PtHfSr2O6 (space group C2/m) (at a pressure of 20 GPa) was studied in DFT (PBEsol), where its volume equals 12 Å³ per atom. Mn8Ge (space group I4/mmm) was studied in r2SCAN meta-GGA, where its volume equals 11 Å³ per atom. Within DFT (PBEsol), Sr2IrPtGa4 (space group Amm2) (+0.75% biaxial strain in the (001) plane) is found to have a volume of 21 Å³ per atom. Cd2ZnCo2La4 (space group Pm) ((001) biaxial strain, ε = -3%) was studied in DFT (PBEsol), where its volume equals 23 Å³ per atom. Al5Co2Mn (space group I4/mmm) was studied in DFT (PBEsol), where its volume equals 13 Å³ per atom. Within DFT (PBEsol), AgPtIr2W4 (space group Pmm2) ((001) biaxial strain, ε = -0.5%) is found to have a volume of 15 Å³ per atom. Within PET-MAD-S 1.6 (machine-learned potential), Li5HF4 (space group C2/m) is found to have a volume of 8 Å³ per atom. Within r2SCAN meta-GGA, Mg4ZrAg5 (space group P4/mmm) (-0.5% biaxial strain in the (110) plane) is found to have a volume of 18 Å³ per atom. A-Ce2O3 ((11-20) biaxial strain, ε = -1.5%) was studied in DFT (PBEsol), where its volume equals 15 Å³ per atom. In the lab, unstrained Ce2O3 (P321) shows a volume of 15.80 Å³/atom (diffraction). Within r2SCAN meta-GGA, Ti5Sc3P8 (space group R-3m) is found to have a volume of 17 Å³ per atom. CoAg2GeSe4 (space group Pmn2_1) was studied in SevenNet-0 (machine-learned potential) (remark: not the ground state), where its volume equals 25 Å³ per atom. Within r2SCAN meta-GGA, Zn2BaRb2S4 (space group P1) is found to have a volume of 29 Å³ per atom.